CoCu3 (Cmcm) was studied in DFT-PBEsol, where its a equals 7.202 Å, its lattice constant b equals 7.031 Å, its cell length c equals 3.515 Å, its theoretical density equals 9.313 g/cm3, its average nearest-neighbour interatomic distance equals 2.436 Å and its closest atom–atom distance equals 2.322 Å.
Within DFT-PBE, Ni replacing Ga in Ga$_{2}$AlAs$_{3}$ (I$\bar{4}$m2) (1 of 10 replaced) is found to have an a of 4.053 Å, a cell length c of 17.22 Å, a mean distance between the dopant and its 4 nearest neighbours of 2.359 Å and a change in cell volume per atom of -1.146 %.
Cl substituting for O (6-fold site) in Sr2HfRuO6 (I4/m) (8.33% Cl) was studied in DFT-PBE, where its a equals 5.742 Å, its cell length c equals 8.426 Å, its mean distance between the dopant and its 2 nearest neighbours equals 2.390 Å and its change in cell volume per atom equals 5.689 %.
Ga replacing Si (site 3 of 5) in Si$_{5}$C$_{2}$Ge$_{3}$ (Cm) (1 of 15 replaced) was studied in DFT-PBE, where its a equals 6.216 Å, its lattice constant b equals 3.589 Å, its cell length c equals 15.31 Å, its mean distance between the dopant and its 4 nearest neighbours equals 2.362 Å and its change in cell volume per atom equals 0.263 %.
Within DFT-PBEsol, wurtzite ZnS is found to have an a of 3.781 Å, a cell length c of 6.206 Å, a theoretical density of 4.212 g/cm3, an average nearest-neighbour interatomic distance of 2.318 Å and an average distance between S and its 4 nearest neighbours of 2.319 Å. In the lab, it shows a = 3.823, c = 6.256 Å (wurtzite) and a density of 4.09 g/cm³ (wurtzite 2H, X-ray density).
Within DFT-PBE, Ce2S2Te (P-3m1) is found to have an a of 4.648 Å and a cell length c of 7.691 Å.
Nb replacing Ta (site 1 of 3) in TaVN$_{2}$ (P$\bar{6}$) (11.1% Nb substitution) was studied in DFT-r2SCAN, where its a equals 5.067 Å, its cell length c equals 5.665 Å, its mean distance between the dopant and its 6 nearest neighbours equals 2.165 Å and its change in cell volume per atom equals -0.065 %.
Within DFT-PBE, Mg substituting for Ag in NaAgSc2Te2Se2 (P4/mmm) (1 in 4) is found to have an a of 5.758 Å, a cell length c of 5.873 Å, a mean distance between the dopant and its 6 nearest neighbours of 2.840 Å and a change in cell volume per atom of 0.150 %.
Mg5ZnO6 (C2/m) was studied in DFT-PBEsol, where its a equals 13.00 Å, its lattice constant b equals 2.987 Å, its cell length c equals 5.967 Å, its theoretical density equals 4.165 g/cm3, its average nearest-neighbour interatomic distance equals 2.102 Å and its ∠(a, c) of the conventional cell equals 103.3 degrees.
Within DFT-PBEsol, Pt replacing Pd in Ti$_{2}$PdZn (P4/mmm) (1-in-8 doping, with -1% equibiaxial strain parallel to (001)) is found to have an a of 3.157 Å, a cell length c of 6.039 Å, a mean distance between the dopant and its 14 nearest neighbours of 2.883 Å and a change in cell volume per atom of 0.015 %.
A sheet of HfZrS3Te was studied in DFT-r2SCAN, where its a equals 3.742 Å, its lattice constant b equals 6.492 Å and its thickness between the outermost atoms equals 3.304 Å.
TiW (Cmmm) was studied in DFT-PBE, where its a equals 3.176 Å, its lattice constant b equals 4.555 Å, its cell length c equals 4.471 Å, its theoretical density equals 11.90 g/cm3, its average nearest-neighbour interatomic distance equals 2.742 Å and its closest atom–atom distance equals 2.742 Å.
Within rVV10, Bi replacing Te in NbWSe$_{3}$Te (P3m1) (25% Bi substitution) is found to have an a of 3.433 Å, a cell length c of 13.70 Å, a mean distance between the dopant and its 3 nearest neighbours of 3.085 Å and a change in cell volume per atom of -0.503 %.
Within DFT-r2SCAN, Y replacing Hf (site 1 of 2) in Ni3Ti-type HfPt$_{3}$ (1 of 8 replaced) is found to have an a of 5.683 Å, a cell length c of 9.276 Å, a mean distance between the dopant and its 12 nearest neighbours of 2.872 Å and a change in cell volume per atom of 0.787 %.
cubic ZrN was studied in DFT-PBEsol, where its a equals 4.553 Å, its theoretical density equals 7.408 g/cm3, its average nearest-neighbour interatomic distance equals 2.276 Å and its average distance between N and its 6 nearest neighbours equals 2.276 Å. Measurements on ZrN (Fm-3m) find a = 4.56 Å (NaCl type) and a density of 7.09 g/cm³ (cubic, 298 K).
In replacing Si in beta-SiC (1 of 16 replaced) was studied in DFT-PBEsol, where its a equals 4.409 Å, its mean distance between the dopant and its 4 nearest neighbours equals 2.137 Å and its change in cell volume per atom equals 2.899 %.
Cl substituting for N (site 2 of 2) in Zr2NbCN2 (Imm2) (1 in 10) was studied in DFT-r2SCAN, where its a equals 3.277 Å, its lattice constant b equals 4.618 Å, its cell length c equals 9.769 Å, its mean distance between the dopant and its 6 nearest neighbours equals 2.550 Å and its change in cell volume per atom equals 3.478 %.
Within DFT-PBEsol, Pb replacing Al in α-LiAlO$_{2}$ (+1% equibiaxial strain in (0001) ∥ cubic {111}, replacing 1 in every 13) is found to have an a of 2.831 Å, a cell length c of 14.38 Å, a mean distance between the dopant and its 6 nearest neighbours of 2.215 Å and a change in cell volume per atom of 1.589 %.
Within rev-vdW-DF2, P replacing Te in 2H-WTe$_{2}$ (1 of 16 replaced) is found to have an a of 3.523 Å, a cell length c of 13.93 Å, a mean distance between the dopant and its 3 nearest neighbours of 2.421 Å and a change in cell volume per atom of -1.931 %.
N replacing O (2-fold site) in MoO$_{3}$-II (P2$_{1}$/m) (4.17% N substitution) was studied in rev-vdW-DF2, where its a equals 3.926 Å, its lattice constant b equals 3.710 Å, its cell length c equals 7.245 Å, its average nearest-neighbor distance at the doped site equals 1.802 Å and its change in cell volume per atom equals 0.503 %.
TiS2 (P-3m1) was studied in PBE+D3(BJ), where its a equals 3.360 Å, its cell length c equals 5.499 Å, its theoretical density equals 3.459 g/cm3, its average nearest-neighbour interatomic distance equals 2.410 Å and its average layer spacing d$_{avg}$ equals 5.499 Å. As measured, it has a = 3.408, c = 5.701 Å (CdI2 type) and a density of 3.242 g/cm³ (CdI2 type, single crystal, measured density).
Within DFT-PBE, Ba$_{2}$BiTaO$_{6}$ (I4/m) is found to have an a of 6.081 Å and a cell length c of 8.741 Å.
Within DFT-r2SCAN, Cu5AuSn2 (Amm2) is found to have an a of 4.282 Å, a lattice constant b of 5.720 Å and a cell length c of 9.808 Å.
Within DFT-PBE, InGaO$_{3}$ (P6$_{3}$/mmc) is found to have an a of 3.369 Å and a cell length c of 12.22 Å. Experimentally, it has a = 3.31, c = 12.039 Å (diffraction).